CaZnCdGaAl [C2] was studied in BEEF-vdW, where its volume equals 21.6 Å³/atom.
Within PBEsol, CsRbBr2 [P-6m2] (3 + 3 superlattice) is found to have a volume of 42.9 Å³/atom.
In$_{3}$Ga$_{2}$AlSb$_{6}$ [C222] was studied in r2SCAN+D3(BJ)-ATM, where its volume equals 31.6 Å³/atom.
Within AM05, HfCoCuSi$_{2}$ [I$\bar{4}$m2] is found to have a volume of 13.3 Å³/atom.
ZrSe [P4/nmm] was studied in LDA, where its volume equals 19.2 Å³/atom.
TlSbF6 [C2/m] (+0.5% biaxial strain in the (001) plane) was studied in PBEsol, where its volume equals 19.6 Å³/atom.
Within PET-MAD-S 1.6 (machine-learned potential), ordered Zn$_{0.5}$Cd$_{0.5}$Br$_{2}$ [P222$_{1}$] is found to have a volume of 32.8 Å³/atom.
Within PET-OMat-S (machine-learned potential), MnPtCu$_{2}$ [I4/mmm] (+4.5% uniaxial strain along [110]) is found to have a volume of 13.6 Å³/atom.
Within SG4, Ir$_{4}$RhAl$_{5}$ [P4/m] is found to have a volume of 13.3 Å³/atom.
half-Heusler TiPtGe [F-43m] (+1.5% biaxial strain in the (110) plane) was studied in optB86b-vdW, where its volume equals 18.0 Å³/atom.
Within HSE06, 2H-YCuO$_{2}$ (-0.8% uniaxial strain along [0001]) is found to have a volume of 15.3 Å³/atom.
Within HISS, NiCu$_{4}$ [C2/m] is found to have a volume of 11.5 Å³/atom.
CoS [F-43m] was studied in rev-vdW-DF2, where its volume equals 15.1 Å³/atom. As measured, CoS (P63/mmc) has a volume of 12.66 Å³/atom (diffraction).
ZnGa$_{2}$GeN$_{4}$ [I$\bar{4}$2m] was studied in PBEsol, where its volume equals 11.3 Å³/atom.
Within SOGGA, MnCdCl$_{2}$ [C2/m] is found to have a volume of 23.7 Å³/atom.
Sc6O [P-31m] (at 0.5 GPa) was studied in optB88-vdW, where its volume equals 20.4 Å³/atom.